{"formula": "IrRu₂Sc₃", "sg": "P4/mmm", "xc": "PBEsol", "volume [Å^3/atom]": 16}
{"formula": "C₃CrTaTi", "sg": "Imm2", "xc": "r2SCAN", "volume [Å^3/atom]": 10}
{"formula": "GeMg₂O₆Sn", "sg": "C2/m", "xc": "r2SCAN-L", "volume [Å^3/atom]": 10}
{"formula": "Nb2CSeTe", "sg": "Cm", "xc": "rVV10", "volume [Å^3/atom]": 19}
{"formula": "Be₂Cd₂SSe₃", "sg": "Cm", "xc": "PBEsol", "volume [Å^3/atom]": 21}
{"formula": "Cs2AuP", "sg": "Cmcm", "xc": "r2SCAN", "volume [Å^3/atom]": 35}
{"formula": "NbRh5", "sg": "Cmmm", "case": "-2.4% biaxial strain in the (001) plane", "xc": "r2SCAN", "volume [Å^3/atom]": 14}
{"formula": "Ag2ZnSiS2Te2", "sg": "Fmm2", "xc": "HSE06", "volume [Å^3/atom]": 25}
{"formula": "Mg₃NSb", "sg": "Pm-3m", "xc": "optB88-vdW", "volume [Å^3/atom]": 17}
{"formula": "HfNb₂", "sg": "Cmmm", "xc": "PBEsol", "volume [Å^3/atom]": 19}
{"formula": "AlCu₄Rh", "sg": "P4/mmm", "xc": "PBEsol", "volume [Å^3/atom]": 12}
{"formula": "C49 TiSi2", "sg": "Cmcm", "case": "+2% biaxial strain in the (100) plane", "xc": "OFR2", "volume [Å^3/atom]": 14, "experiment": "unstrained TiSi2 (Fddd): volume = 14.14 Å³/atom (diffraction)"}
{"formula": "AgLaSnSr", "sg": "F-43m", "xc": "r2SCAN", "volume [Å^3/atom]": 30}
{"formula": "LuO₂", "sg": "P-1", "xc": "HSE06", "volume [Å^3/atom]": 13}
{"formula": "Rh3NiGa2", "sg": "P-3m1", "xc": "r2SCAN", "volume [Å^3/atom]": 13}
{"formula": "Cu₄LiZr", "sg": "F-43m", "xc": "r2SCAN", "volume [Å^3/atom]": 14}